Simulation summary

According to DFT-r2SCAN, MnRh2H [I-4m2] has an atomic volume of 11.2 Å^3/atom.
According to vdW-DF-cx, MoIrGa [F4̄3m] has an atomic volume of 17.0 Å^3/atom.
At the r2SCAN+rVV10 level, Li₆ZnSi₃ [P6̄m2] shows an atomic volume of 16.1 Å^3/atom.
According to rev-vdW-DF2, KCu₂S₂ [I4/mmm] has an atomic volume of 18.9 Å^3/atom.
At the r2SCAN+rVV10 level, Sr3Sc2O5I2 [I4/mmm] shows an atomic volume of 19.6 Å^3/atom.
At the rev-vdW-DF2 level, WSe₂ [C2/m] shows an atomic volume of 21.2 Å^3/atom. Experimentally, WSe2 (P63/mmc) has a volume of 20.15 Å³/atom (diffraction).
At the DFT-r2SCAN level, Sm₂HgGe₂ [P4/mbm] shows an atomic volume of 23.6 Å^3/atom.
At the DFT-r2SCAN level, delta′-NbN shows an atomic volume of 10.7 Å^3/atom. Experiment gives it a volume of 10.55 Å³/atom (diffraction).
According to DFT-r2SCAN, Sr₂GaNbO₆ [Fm3̄m] has an atomic volume of 12.3 Å^3/atom.
According to DFT-r2SCAN, Rh₂AlGe₂ [P3̄m1] has an atomic volume of 15.6 Å^3/atom.
According to r2SCAN+rVV10, Tl₂ThCl₆ [P3̄m1] has an atomic volume of 29.4 Å^3/atom.
According to DFT-r2SCAN, L12 YAl₃ [Pm3̄m] has an atomic volume of 19.1 Å^3/atom.
At the DFT-r2SCAN level, Th₂Cu [I4/mcm] shows an atomic volume of 25.4 Å^3/atom. As measured, it has a volume of 26.00 Å³/atom (diffraction).
According to r2SCAN+D4, ZrCl₂F [Cmcm] has an atomic volume of 24.0 Å^3/atom.
At the DFT-r2SCAN level, Sr2BiSbO6 [R-3] shows an atomic volume of 14.8 Å^3/atom.
At the DFT-HSE06 level, Li₅SbS₄ [Cmc2₁] shows an atomic volume of 18.3 Å^3/atom.